According to vdW-DF-cx, WAlCu in I4mm, no. 107 has an average DOS within approximately ±0.2 eV of the Fermi level of 0.422 states/eV per atom and a mean Fermi velocity ⟨v_F⟩ of 5.106 10⁵ m/s. According to PET-MAD-S 1.6 (machine-learned potential), CdZr3O in Cmcm, no. 63 has a cell volume per atom of 18.2 Å^3/atom. At the PET-OMat-S (machine-learned potential) level, HfSnPt2S8 in C2/m (remark: without LO-TO splitting) shows an ω_max(Γ) of 333 1/cm. At the DFT-PBEsol level, HfMn2AsP in P4/nmm, no. 129 shows a cell volume per atom of 13.7 Å^3/atom. At the DFT (LDA) level, MgGeS2 in P4/mmm shows an enthalpy of formation of -0.96 eV atom⁻¹. In the lab, MoSe2 (P63/mmc) shows an electron mass of 0.8 m_e (monolayer). According to LDA (VWN), 3R-MoSe2 in R3m, no. 160 (uniaxial [0001] strain of +2%) has an effective mass of electrons of 0.58 mₑ. At the evGW@r2SCAN level, SiSn in I-4, no. 82 shows a calculated E_gap of 0.90 eV. According to DFT-PBEsol, Li2NbVSe4 in P-6m2, no. 187 has a Debye temperature from elastic constants of 379.3 K. According to AM05, ZrCoGe in Pnma, no. 62 (ε_biax = +1% in the (001) plane) has an average DOS within approximately ±0.4 eV of the Fermi level of 0.732 states/eV per atom. At the DFT-PBEsol level, Sc2CdGa2 in P4/mbm, no. 127 shows an enthalpy of formation of -0.56 eV atom⁻¹. According to DFT-r2SCAN, MgHg3Se3Te in Amm2 has an a of 4.417 Å, a cell length b of 8.815 Å, a c of 12.44 Å, a ρ of 6.792 g/cm^3 and a mean nearest-neighbour distance of 2.673 Å. According to DFT-r2SCAN, Ca3NiMnO6 in R-3c (-3.6% biaxial strain in the (11-20) plane) (remark: not the ground state; doubtful: two programs disagree under PBEsol) has a reflectivity at 589 nm of 17.64 % and a real part of the complex refractive index at 589 nm of 2.448. At the MACE-MPA-0 (machine-learned potential) level, NbIr2Ru in Cmcm, no. 63 shows a B_0 of 343 GPa. In experiments on Ag2VPO6 (C2/m), the volume is 12.33 Å³/atom (diffraction). According to DFT-r2SCAN, Ag2VPO6 in C2/m, no. 12 has a cell volume per atom of 12.2 Å^3/atom. According to DFT (LDA), NbZr3Se6Te2 in P3m1, no. 156 has an average DOS within approximately ±0.4 eV of the Fermi level of 0.599 states/eV per atom. According to evGW0@r2SCAN, LaSH in P-6m2, no. 187 (at 6 gigapascals) has a calculated E_gap of 3.60 eV. According to PET-OMAD-S (machine-learned potential), Cd4SnSTe4 in R-3m, no. 166 (remark: without LO-TO splitting) has an ω_max(Γ) of 164 1/cm. According to TASK, Sc2CF2 in R-3m, no. 166 has an effective mass of electrons of 0.75 mₑ. At the vdW-DF level, PtIr3Ge2 in P-6m2 shows a calculated E_gap of 0.00 eV. At the PET-OMat-S (machine-learned potential) level, Zr5Mo2 in I4/mmm, no. 139 (remark: without LO-TO splitting) shows an ω_max(Γ) of 252 1/cm. At the DFT-HSE06 level, UAu2Sn in R-3m, no. 166 shows an average DOS within approximately ±0.4 eV of the Fermi level of 0.309 states/eV per atom and a max. atomic spin moment m_s of 2.547 μB. At the WC level, Ru5Rh in C2/m, no. 12 (ε_biax = +2.4% in the (001) plane) shows an average DOS within approximately ±0.4 eV of the Fermi level of 0.951 states/eV per atom. At the BLYP level, Pt2Co3 in P-3m1, no. 164 shows an average DOS within approximately ±0.2 eV of the Fermi level of 1.681 states/eV per atom, a spin polarization near E_F of -87.21 % and a max. atomic spin moment m_s of 1.949 μB. Measurements on unstrained MnAlGe (Cu2Sb type, P4/nmm) find an ordered moment of 1.7 μB (for Mn, M(I) site). According to optB88-vdW, Cu2Sb-type MnAlGe in P4/nmm (+0.5% uniaxial strain along [100]) has an average DOS within approximately ±0.2 eV of the Fermi level of 0.549 states/eV per atom, a spin polarization near E_F of -53.75 % and a max. atomic spin moment m_s of 1.738 μB. At the DFT-r2SCAN level, MnFe5CoGe in P2/m (P2/m order with 29% unlike pairs) shows an average DOS within approximately ±0.4 eV of the Fermi level of 0.596 states/eV per atom, a spin polarization near E_F of -25.76 % and a max. atomic spin moment m_s of 2.926 μB. According to PET-OMat-S (machine-learned potential), Mo7Ni in Im-3m, no. 229 has a G_H of 93.33 GPa, a polycrystalline Young's modulus (Hill) of 247.3 GPa, a second-order elastic constant C11 of 335.0 GPa, a second-order elastic constant C12 of 185.8 GPa, a second-order elastic constant C44 of 108.4 GPa and a Poisson's ratio (Hill) of 0.325. According to DFT-HSE06, RbKNaSb in P-6m2, no. 187 has a B_0 of 14 GPa. According to MACE-MPA-0 (machine-learned potential), Fe2Pd3Pt2Ni in Pmm2, no. 25 has an enthalpy of formation of -0.09 eV atom⁻¹. According to r2SCAN+rVV10, Ta2Sn2S7Se in P3m1 has an enthalpy of formation of -0.85 eV atom⁻¹. At the N12 level, Ba2SrAl2SnSe9 in P-3m1, no. 164 shows an average DOS within approximately ±0.4 eV of the Fermi level of 0.584 states/eV per atom. According to GAM, Cd5Li4 in I4/mmm, no. 139 (remark: doubtful) has an average DOS within approximately ±0.2 eV of the Fermi level of 0.306 states/eV per atom. According to SevenNet-l3i5 (machine-learned potential), ZrMnPt2 in Pmmm, no. 47 (remark: not the ground state) has a cell volume per atom of 16.4 Å^3/atom.